DFT results

PBE gives zinc blende mercuric selenide [F-43m, cubic] (with the lattice vectors of CdSe) a calculated energy gap of 0.00 eV. In the lab, unstrained HgSe (F-43m) shows a band gap of 0.0 eV (zero-gap material).
optB88-vdW gives AlN [P63/mmc] a m_e* of 0.29 m_0.
PBE gives scandium mononitride [P63mc, hexagonal] (with the lattice vectors of InN) a calculated smallest valence-to-conduction band gap at the same k-point of 2.852 eV. Measurements on unstrained ScN (rock-salt, Fm-3m) find a smallest direct gap of 2.1 eV.
r2SCAN gives Ga4P2AsSb [Cm, monoclinic] (remark: without LO-TO splitting) a highest-frequency Γ mode without LO–TO splitting of 353 cm⁻¹.
PBEsol predicts that Y2GeSiO7 [C2/m, monoclinic] (-1% strain applied along the [100] axis) has a mean atomic volume of 13.5 Å³/atom.
r2SCAN predicts that Mn2GaAl [Pmmm, orthorhombic] (antiferromagnetic order between adjacent (010) planes) (remark: doubtful: it includes the strain energy of another functional's geometry) has a total energy relative to the ferromagnetically initialized calculation of -46.42 meV per Mn atom.
Stillinger-Weber (force field) predicts that CdZn3S4 [P3m1] (+2% biaxial strain in the (0001) plane) has a mean atomic volume of 21.4 Å³/atom.
PBE+D3(BJ) gives chalcopyrite lithium indium sulfide [I-42d, tetragonal] (remark: doubtful: it includes the strain energy of another functional's geometry) an enthalpy of formation of -1.05 eV/atom.
PBE predicts that Pt3NiGe2Si2 [Pm, monoclinic] (+1.2% strain applied along the [010] axis) has a mean atomic volume of 15.4 Å³/atom.
r2SCAN predicts that tetragonal calcium titanium oxide (-3% strain applied along the [110] axis) has a mean atomic volume of 11.0 Å³/atom. In the lab, unstrained CaTiO3 (I4/mcm) shows a volume of 11.76 Å³/atom (298 K, diffraction).
LDA predicts that Ba2ZrNbO6 [P4/mmm, tetragonal] has a DOS within ~0.2 eV of E_F of 0.226 states/eV per atom.
LDA gives Cd2AlIn3O8 [R-3m] (+2.4% biaxial strain in the (0001) plane) (remark: doubtful) a hole effective mass (harmonic mean over directions) of 1.710 m_0.
PBEsol predicts that spinel Y2CdS4 [Fd-3m, cubic] (under 1 GPa) has a lowest optical phonon frequency at Γ (imaginary shown as negative) of 50.23 cm⁻¹ and a linear birefringence (e-ray index minus o-ray index) of 0.000.
PBEsol predicts that ScInTe2H2 [Pmm2, orthorhombic] has a volumetric mass density of 6.171 g/cc, a lattice parameter a of 3.498 Å, a length of lattice vector b of 4.001 Å and a unit-cell edge length c of 8.017 Å.
PBE gives Ta3MoS6 [R3, rhombohedral] (remark: doubtful: it includes the strain energy of another functional's geometry) an enthalpy of formation of -0.89 eV/atom.
PBEsol gives Nb2RuCo3 [P63/mmc, hexagonal] an enthalpy of formation of -0.20 eV/atom.
PET-OMAD-S (machine-learned potential) gives Au2InSnSb2 [R3m] (-1.5% uniaxial strain along [0001]) an energy difference ΔE with respect to the unstrained lattice of 0.952 meV atom⁻¹ and an applied uniaxial stress (σ > 0 for tension) of -0.436 GPa.
HSE06@PBE predicts that stishovite (SiO2) [P42/mnm] (at 4 GPa) has a calculated energy gap of 7.77 eV. In experiments on SiO2 (P42/mnm) at ambient pressure, the optical gap is 8.75 eV (single crystal, 290 K, optical absorption threshold).
RPBE gives LaBiGa2O6 [P4/mmm, tetragonal] (under 5 GPa) a calculated smallest valence-to-conduction band gap at the same k-point of 2.870 eV.
SCAN gives PtAgCuAl [Pmmm, orthorhombic] a DOS within ~0.2 eV of E_F of 0.339 states/eV per atom and an average Fermi velocity of 7.555 10⁵ m/s.
PBE+rVV10L predicts that VNbO4 [I-4m2, tetragonal] (NM calculation) (remark: doubtful: it includes the strain energy of another functional's geometry) has an energy difference E − E_FM (reference initialized as FM) of 341.4 meV per V atom.
r2SCAN predicts that a 2D sheet of GeSb2SeTe3 (biaxial strain ε_∥ = +2.4%) (remark: doubtful) has an E_vac − E_VBM of 5.31 eV.
r2SCAN predicts that niobium(V) oxide [P2/m, monoclinic] (-1% strain applied along the [010] axis) has a mean atomic volume of 13.7 Å³/atom. As measured, unstrained Nb2O5 (C2/c) has a volume of 11.91 Å³/atom (diffraction).
PBE gives WFe2B3 [Cmcm] an enthalpy of formation of -0.30 eV/atom.